Calculated properties

Compound; Space group; Case; Method; Result; measured
ringwoodite (dimagnesium silicate); -; -3% strain applied along the [111] axis; r2SCAN; "a-axis lattice constant 8.009 Å; ρ 3.641 g/cm3; ⟨dNN⟩ 1.766 Å; shortest center-to-vertex distance in the Si coordination polyhedron 1.653 Å; distance from Si to its farthest first-shell neighbor 1.661 Å; ⟨ε⊥⟩ 0.681 %"; "unstrained Mg2SiO4 (ringwoodite (γ), Fd-3m): density 3.559 g/cm³ (single crystal); unstrained Mg2SiO4 (γ (spinel), Fd-3m): a = 8.076 Å (300 K, X-ray diffraction)"
ScGaAlN3; Imm2; under an applied pressure of 5 GPa; PBEsol; "a-axis lattice constant 2.980 Å; cell parameter along the b axis 4.301 Å; c 8.887 Å; ρ 5.356 g/cm3; ⟨dNN⟩ 2.055 Å; shortest center-to-vertex distance in the N coordination polyhedron 2.020 Å"; -
GaB2N2P; I-4m2; -1.5% biaxial strain in the (110) plane; r2SCAN; "a-axis lattice constant 2.984 Å; c 12.74 Å; ρ 4.402 g/cm3; ⟨dNN⟩ 1.771 Å; shortest center-to-vertex distance in the B coordination polyhedron 1.706 Å; distance from B to its farthest first-shell neighbor 1.895 Å"; -
Zn3Ga2Se6; R3; -1% uniaxial strain along [0001]; r2SCAN; "a-axis lattice constant 6.882 Å; c 19.16 Å; ρ 5.130 g/cm3; ⟨dNN⟩ 2.405 Å; shortest center-to-vertex distance in the Se coordination polyhedron 2.371 Å; distance from Se to its farthest first-shell neighbor 2.514 Å"; -
SrTiSb; I4/mmm; -; r2SCAN; "a-axis lattice constant 4.384 Å; c 17.29 Å; ρ 5.144 g/cm3; ⟨dNN⟩ 3.028 Å; shortest center-to-vertex distance in the Sb coordination polyhedron 2.913 Å; distance from Sb to its farthest first-shell neighbor 3.258 Å"; -
BaTeI; Immm; -; r2SCAN; "a-axis lattice constant 4.909 Å; cell parameter along the b axis 6.710 Å; c 16.30 Å; ρ 4.847 g/cm3; ⟨dNN⟩ 3.275 Å"; -
diniobium pentoxide; C2/m; +3% strain applied along the [001] axis; r2SCAN; "a-axis lattice constant 8.435 Å; cell parameter along the b axis 6.726 Å; ρ 3.561 g/cm3; ⟨dNN⟩ 1.853 Å; shortest center-to-vertex distance in the Nb coordination polyhedron 1.816 Å; distance from Nb to its farthest first-shell neighbor 2.133 Å"; unstrained Nb2O5 (phase not stated): density 4.47 g/cm³
Sn3Ge8Pb; P3m1; -0.75% biaxial strain in the (11-20) plane; r2SCAN; "a-axis lattice constant 4.218 Å; c 20.88 Å; ρ 5.875 g/cm3; ⟨dNN⟩ 2.556 Å; shortest center-to-vertex distance in the Sn coordination polyhedron 2.606 Å; distance from Sn to its farthest first-shell neighbor 2.659 Å"; -
Ga3Al2BAs6; P3m1; under biaxial strain of -0.8% in the (0001) plane; HSE06; "a-axis lattice constant 3.889 Å; c 19.35 Å; ρ 4.738 g/cm3; ⟨dNN⟩ 2.347 Å; shortest center-to-vertex distance in the As coordination polyhedron 2.063 Å; distance from As to its farthest first-shell neighbor 2.468 Å"; -
W2B3; Imm2; -; r2SCAN; "a-axis lattice constant 3.034 Å; cell parameter along the b axis 3.082 Å; c 10.37 Å; ρ 13.70 g/cm3; ⟨dNN⟩ 1.984 Å"; -
B2PSb; R3m; under biaxial strain of +3% in the (11-20) plane; r2SCAN; "a-axis lattice constant 3.541 Å; c 17.59 Å; ρ 4.636 g/cm3; ⟨dNN⟩ 2.062 Å; shortest center-to-vertex distance in the P coordination polyhedron 1.970 Å; distance from P to its farthest first-shell neighbor 2.168 Å"; -
chalcopyrite zinc germanium diarsenide; -; under biaxial strain of +1.2% in the (110) plane; r2SCAN; "a-axis lattice constant 5.690 Å; c 11.34 Å; ρ 5.211 g/cm3; ⟨dNN⟩ 2.452 Å; shortest center-to-vertex distance in the Ge coordination polyhedron 2.451 Å; distance from Ge to its farthest first-shell neighbor 2.463 Å"; unstrained ZnGeAs2 (chalcopyrite, I-42d): a = 5.67 Å (X-ray diffraction), density 5.32 g/cm³
HfZrS2Te2; Cm; -1% biaxial strain in the (100) plane; r2SCAN+D3(BJ); "a-axis lattice constant 14.06 Å; cell parameter along the b axis 3.787 Å; c 6.508 Å; ρ 6.104 g/cm3; ⟨dNN⟩ 2.645 Å; shortest center-to-vertex distance in the S coordination polyhedron 2.508 Å"; -
WPt; P4/nmm; -; r2SCAN; "a-axis lattice constant 2.744 Å; c 8.246 Å; ρ 20.27 g/cm3; ⟨dNN⟩ 2.723 Å"; -
BaLaRu2Ge2; P4mm; -; r2SCAN; "a-axis lattice constant 4.350 Å; c 7.886 Å; ρ 6.941 g/cm3; ⟨dNN⟩ 2.729 Å"; -
Nb2WB6; R-3m; -; r2SCAN; "a-axis lattice constant 5.320 Å; c 9.981 Å; ρ 8.847 g/cm3; ⟨dNN⟩ 1.967 Å"; -
AuZn5; P-62m; under biaxial strain of -1% in the (0001) plane; r2SCAN; "a-axis lattice constant 4.739 Å; c 4.427 Å; ρ 10.11 g/cm3; ⟨dNN⟩ 2.710 Å; shortest center-to-vertex distance in the Zn coordination polyhedron 2.703 Å; distance from Zn to its farthest first-shell neighbor 2.804 Å"; -
AuIn2; Fm-3m; -1.6% strain applied along the [111] axis; r2SCAN; "a-axis lattice constant 6.566 Å; ρ 10.01 g/cm3; ⟨dNN⟩ 2.825 Å; shortest center-to-vertex distance in the Au coordination polyhedron 2.825 Å; distance from Au to its farthest first-shell neighbor 2.849 Å; ⟨ε⊥⟩ 0.573 %"; unstrained AuIn2 (Fm-3m): a = 6.487 Å (4.2 K), density 10.3 g/cm³
LaHBrI; R3m; at 1.5 GPa; HSE06+D3; "a-axis lattice constant 4.107 Å; c 21.61 Å; ρ 5.470 g/cm3; ⟨dNN⟩ 2.745 Å; shortest center-to-vertex distance in the La coordination polyhedron 2.372 Å; distance from La to its farthest first-shell neighbor 2.372 Å"; -
InGa5Bi6; P3m1; under biaxial strain of -3% in the (0001) plane; r2SCAN; "a-axis lattice constant 4.414 Å; c 22.65 Å; ρ 7.461 g/cm3; ⟨dNN⟩ 2.733 Å; shortest center-to-vertex distance in the Bi coordination polyhedron 2.720 Å; distance from Bi to its farthest first-shell neighbor 2.899 Å"; -
ordered In0.5Al0.5P0.5Sb0.5; Pmm2; under an applied pressure of 6 GPa; r2SCAN; "a-axis lattice constant 4.101 Å; cell parameter along the b axis 4.176 Å; c 5.869 Å; ρ 4.866 g/cm3; ⟨dNN⟩ 2.459 Å; shortest center-to-vertex distance in the Sb coordination polyhedron 2.572 Å"; -
ordered WS0.75Se1.25; P3m1; under biaxial strain of +1.2% in the (0001) plane; r2SCAN+D3(BJ); "a-axis lattice constant 3.286 Å; c 25.54 Å; ρ 8.528 g/cm3; ⟨dNN⟩ 2.477 Å; shortest center-to-vertex distance in the Se coordination polyhedron 2.526 Å; distance from Se to its farthest first-shell neighbor 2.533 Å"; -
Sn3S2Se4; P3m1; +0.5% strain applied along the [0001] axis; r2SCAN+D3(BJ); "a-axis lattice constant 3.769 Å; c 18.49 Å; ρ 5.372 g/cm3; ⟨dNN⟩ 2.655 Å; shortest center-to-vertex distance in the Sn coordination polyhedron 2.607 Å; distance from Sn to its farthest first-shell neighbor 2.698 Å"; -
Cs2SrSn2Se2S2; C2/m; -; r2SCAN; "a-axis lattice constant 18.62 Å; cell parameter along the b axis 4.153 Å; c 8.737 Å; ρ 4.386 g/cm3; ⟨dNN⟩ 2.880 Å; β angle of the conventional unit cell 114.4 degrees"; -